Computed values

triclinic AlClI₂ (P1, #1) by r²SCAN+D4 (remark: doubtful: it includes the strain energy of another functional's geometry) → formation energy from the elements -1.21 eV atom⁻¹
rhombohedral indium aluminum phosphide (In₂Al₃P₅) (R3m, #160) by PBEsol → vt (polycrystal) 3.368 km s⁻¹, θD from elastic constants 397.0 K
rhombohedral yttrium scandium indium nitride (Y₂Sc₂InN₅) (R3m, #160) by HSE06 → calculated band gap Eg 1.56 eV
monoclinic cadmium mercury zinc telluride (Cd₃HgZn₂Te₆) (Cm, #8) by LDA → formation energy from the elements -0.34 eV atom⁻¹
hexagonal copper aluminium disulphide (P6₃/mmc, #194) by PBEsol (remark: without LO-TO splitting) → top zone-centre optical mode 498 cm⁻¹ [measured: CuAlS2 (I-42d): highest zone-centre phonon = 446 cm⁻¹ (single crystal, 300 K, Raman scattering)]
tetragonal MgGa₂SiAs₄ (I4̄2m, #121) by AM05 → formation energy from the elements -0.29 eV atom⁻¹
GeSe2 (I-42d), -3% biaxial strain in the (110) plane by rVV10 (remark: doubtful: it relaxed to a cell whose proportions differ from the given one's by over 8%) → atomic volume 27.2 Å3/atom
tetragonal yttrium nitride (Y₂N) (I4₁/amd, #141) by r2SCAN → calculated density 5.100 g/cc, avg. NN distance rNN 2.425 angstrom, unit-cell parameter a 4.833 angstrom, c-axis length 10.70 angstrom, average nearest-neighbor distance at the 3-coordinate Y site 2.439 angstrom